{"compound": "Y2MnFeO6", "space_group": "P21/c", "method": "r²SCAN", "remark": "the magnetic order is undecided", "net spin moment [Bohr magnetons per atom]": 0.1}
{"compound": "Sr16V12O39", "space_group": "P1", "method": "r2SCAN+U", "remark": "the magnetic order is undecided", "net spin moment [Bohr magnetons per atom]": 0.0}
{"compound": "YCr2B6", "space_group": "Immm", "method": "r²SCAN", "net spin moment [Bohr magnetons per atom]": 0.0}
{"compound": "orthorhombic NbCaO3", "method": "r²SCAN", "net spin moment [Bohr magnetons per atom]": 0.0}
{"compound": "ZnMn3O7·3H2O", "space_group": "R-3", "method": "r2SCAN+U+rVV10", "remark": "the magnetic order is undecided", "net spin moment [Bohr magnetons per atom]": 0.5}
{"compound": "K2TeI6", "space_group": "P21/c", "method": "r2SCAN+rVV10", "net spin moment [Bohr magnetons per atom]": 0.0}
{"compound": "Rb2SiTe4", "space_group": "P21/c", "method": "HSEsol", "net spin moment [Bohr magnetons per atom]": 0.0}
{"compound": "BaSrMgWO6", "space_group": "F-43m", "method": "r2SCAN+U", "net spin moment [Bohr magnetons per atom]": 0.0}
{"compound": "cyclodecasulfur (S)", "method": "r2SCAN+rVV10", "net spin moment [Bohr magnetons per atom]": 0.0}
{"compound": "pyrite-type Bi2Pt", "space_group": "Pa-3", "method": "r²SCAN", "net spin moment [Bohr magnetons per atom]": 0.0}
{"compound": "dolomite-type MnSnB2O6", "experiment": "saturation moment per atom 0.502 μB (powder, in a saturating field, 1.8 K, saturation magnetization in fields up to 14 T)", "method": "r2SCAN+U", "net spin moment [Bohr magnetons per atom]": 0.0}
{"compound": "FeB2", "space_group": "Pnma", "method": "r²SCAN", "net spin moment [Bohr magnetons per atom]": 0.0}
{"compound": "Ga2Ir2Ca3", "space_group": "Pbcm", "method": "r²SCAN", "net spin moment [Bohr magnetons per atom]": 0.0}
{"compound": "ScCaSb", "space_group": "I4/mmm", "method": "r²SCAN", "remark": "the magnetic order is undecided", "net spin moment [Bohr magnetons per atom]": 0.2}
{"compound": "ScInO3", "space_group": "R-3", "method": "r²SCAN", "net spin moment [Bohr magnetons per atom]": 0.0}
{"compound": "Cu5MgO8", "space_group": "I-4m2", "method": "r2SCAN+U", "net spin moment [Bohr magnetons per atom]": 0.0}
{"compound": "GaZn2CuTe4", "space_group": "I-42m", "method": "r2SCAN+rVV10", "net spin moment [Bohr magnetons per atom]": 0.0}
{"compound": "wurtz-stannite CdLi2GeO4", "method": "r²SCAN", "net spin moment [Bohr magnetons per atom]": 0.0}
{"compound": "SrS2", "space_group": "I4/mcm", "method": "r2SCAN+rVV10", "net spin moment [Bohr magnetons per atom]": 0.0}
{"compound": "Rb2VF6", "space_group": "I4/mmm", "method": "r²SCAN", "remark": "the magnetic order is undecided", "net spin moment [Bohr magnetons per atom]": 0.1}
{"compound": "Ag3Na3Sb2", "space_group": "R-3m", "method": "r2SCAN+rVV10", "net spin moment [Bohr magnetons per atom]": 0.0}
{"compound": "InBiO2", "space_group": "P63/mmc", "method": "r2SCAN+rVV10", "net spin moment [Bohr magnetons per atom]": 0.0}
{"compound": "AlHf3O", "space_group": "Cmcm", "method": "r²SCAN", "net spin moment [Bohr magnetons per atom]": 0.0}
{"compound": "Ga4In2O9", "space_group": "P-3c1", "method": "r²SCAN", "net spin moment [Bohr magnetons per atom]": 0.0}